Calculated properties

With LDA, we obtain for A-type cerous oxide a V/N of 14.4 Å^3/atom. Experimentally, Ce2O3 (P321) has a volume of 15.80 Å³/atom (diffraction). With PBEsol, we obtain for samarium monoaluminate perovskite a stiffness matrix element C33 of 384 GPa, a stiffness matrix element C44 of 140 GPa and a stiffness matrix element C66 of 144 GPa. Calculations on hcp elemental magnesium (P6_3/mmc, hexagonal) with r2SCAN+rVV10 yield an atomisation energy per atom of 1.82 eV atom⁻¹. Measurements on it find a cohesive energy of 1.5 eV per atom (hcp, 298 K). Calculations on orthorhombic caesium lead bromide with PBEsol yield an ε_∞ of 4.58. With r2SCAN with independent particles and HSE06's gap, we obtain for chalcopyrite CGSe (geometry: r2SCAN) (remark: at long wavelengths) an optical refractive index of 2.86 and a double refraction of 0.0102. Experiment gives CuGaSe2 (I-42d) a refractive index of 2.72 (chalcopyrite) and a size of the birefringence of 0.007 (ne > no). Calculations on NaCl-type potassium hydride with HSE06 yield a lattice parameter a of 5.672 angstrom. In experiments on it, a = 5.7 Å (B1). With BEEF-vdW, we obtain for Ag2MoI4O14 (C2/c, monoclinic) a calculated minimum direct band gap of 2.11 eV. Calculations on HoPt2 (Fd-3m, cubic) with rev-vdW-DF2 yield a V/N of 18.4 Å^3/atom. Measurements on it find a volume of 18.23 Å³/atom (diffraction). Calculations on B1 ytterbium(II) telluride with PBEsol yield a frequency of the q = 0 transverse optical mode of 125 cm-1. In experiments on it, the zone-centre TO phonon is 98 cm⁻¹ (IR). Calculations on bismuth selenide iodide (BiSeI) (Pnma, orthorhombic) (structure from r2SCAN with the rVV10 vdW correction) with G0W0 from r2SCAN yield a calculated minimum direct band gap of 2.35 eV. Measurements on BiSeI (Pnma) find a smallest direct gap of 1.39 eV (film, room-temperature photoluminescence peak). With r2SCAN+D4, we obtain for D022 titanium trialuminide a lattice parameter a of 3.813 angstrom and a lattice parameter c of 8.535 angstrom. When it is measured, a = 3.84, c = 8.58 Å (D0_22). Calculations on Pb2VO2(SeO3)2Cl (P21) with rev-vdW-DF2 yield a V/N of 15.8 Å^3/atom. Experiment gives it a volume of 15.75 Å³/atom (293 K, diffraction).